formula, symmetry, method, ΔCT (occupied bands → 4f states) [eV], lanthanide valence in the Hubbard-I approximation
LaEuO₂I₂, Pmma, "the Hubbard-I limit (on PBEsol, with multiplets scaled to measurement)", 2.3, 3
RbEuO₂, R-3m, "the Hubbard-I limit (on PBEsol, with multiplets scaled to measurement)", 3.2, 3
LiEuO2, P21/c, "the Hubbard-I limit (on PBEsol, with multiplets scaled to measurement)", 3.33, 3
A-type Eu2O3, P-3m1, "the Hubbard-I limit (on PBEsol, with multiplets scaled to measurement)", 3.3, 3
Li₂EuAlO₄, I-42m, "the Hubbard-I limit (on PBEsol, with multiplets scaled to measurement)", 3.1, 3
EuAlTeO6, P312, "the Hubbard-I limit (on PBEsol, with multiplets scaled to measurement)", 3.3, 3
NaEuO(SO₄), Cmme, "the Hubbard-I limit (on PBEsol, with multiplets scaled to measurement)", 2.9, 3